Computed values

Q: What does HSE06 give for RuCuP in F-43m?
A: The density of states within about 0.2 eV of the Fermi energy is 0.378 states/eV per atom and the mean carrier speed at the Fermi energy is 7.916 10⁵ m/s.

Q: What does HSE06 give for InAl3N3Sb in Cm?
A: The density of states within about 0.2 eV of the Fermi energy is 0.113 states/eV per atom.

Task: estimate the PBEsol+SOC result for UFe4Al in F-43m (remark: doubtful).
Answer: density of states within about 0.2 eV of the Fermi energy 1.702 states/eV per atom, largest on-site spin moment 1.415 μB and largest orbital moment magnitude on any atom 0.711 μB

Task: estimate the r2SCAN+rVV10 result for Hf2CoCu3Al2 in P3m1.
Answer: density of states within about 0.2 eV of the Fermi energy 0.481 states/eV per atom

Q: What does LDA give for Mg3Y3RhAgCu in P-6 (remark: doubtful)?
A: The density of states within about 0.2 eV of the Fermi energy is 0.834 states/eV per atom.

Task: estimate the TASK result for Ca2FeMoO6 in P4/mmm.
Answer: density of states within about 0.2 eV of the Fermi energy 0.271 states/eV per atom, near-E_F spin polarization 14.09 % and largest on-site spin moment 4.167 μB
In the lab, Ca2FeMoO6 (P21/c) shows an ordered moment of 4 μB (for Fe, neutron diffraction).

Task: estimate the optB88-vdW result for WAu5 in P-62m.
Answer: density of states within about 0.2 eV of the Fermi energy 0.630 states/eV per atom

Task: estimate the PBEsol result for In5PSb4 in Cmmm (pressure: 2 GPa).
Answer: density of states within about 0.2 eV of the Fermi energy 0.470 states/eV per atom

Task: estimate the PBEsol result for CrCo5 in Amm2 (remark: doubtful).
Answer: density of states within about 0.2 eV of the Fermi energy 1.138 states/eV per atom, near-E_F spin polarization -13.43 %, largest on-site spin moment 1.345 μB and relative total energy (Cmmm phase taken as zero) -10.25 meV atom⁻¹

Q: What does LDA give for Nb8Re in I4/mmm (at 8 GPa)?
A: The density of states within about 0.2 eV of the Fermi energy is 1.066 states/eV per atom.

Q: What does r2SCAN give for Sc5Rh4Cu in P4/mmm (+4.5% shear strain between [100] and [001])?
A: The density of states within about 0.2 eV of the Fermi energy is 0.402 states/eV per atom, the E(ε) − E(0) is 5.686 meV atom⁻¹ and the shearing stress is 2.502 GPa.

Q: What does PBEsol give for Ru5CoNi2 in I4/mmm?
A: The density of states within about 0.2 eV of the Fermi energy is 1.155 states/eV per atom, the near-E_F spin polarization is -3.73 % and the largest on-site spin moment is 1.262 μB.

Task: estimate the PBEsol result for TaTi2W3Al2 in C2.
Answer: density of states within about 0.2 eV of the Fermi energy 1.112 states/eV per atom

Q: What does PBEsol give for Pb2FeNbO6 in Fm-3m (remark: not the ground state)?
A: The density of states within about 0.2 eV of the Fermi energy is 0.200 states/eV per atom, the near-E_F spin polarization is 12.45 % and the largest on-site spin moment is 3.894 μB.
Experiment gives PbFe0.5Nb0.5O3 (alloy, rhombohedral perovskite, R3) an ordered moment of 2.55 μB (polycrystal, for Fe, 4.2 K, neutron diffraction).

Task: estimate the r2SCAN result for TiRh in P4/mmm (biaxially strained by +2% in the (001) plane, cell otherwise fixed).
Answer: density of states within about 0.2 eV of the Fermi energy 1.244 states/eV per atom, mean carrier speed at the Fermi energy 3.484 10⁵ m/s, E(ε) − E(0) 14.10 meV atom⁻¹ and half-trace of the in-plane stress tensor (compression negative) 7.845 GPa

Q: What does vdW-DF3-opt2 give for InGaPSb in Pmmm (lattice parameters set to InGaAsSb values)?
A: The density of states within about 0.2 eV of the Fermi energy is 0.504 states/eV per atom and the mean carrier speed at the Fermi energy is 6.873 10⁵ m/s.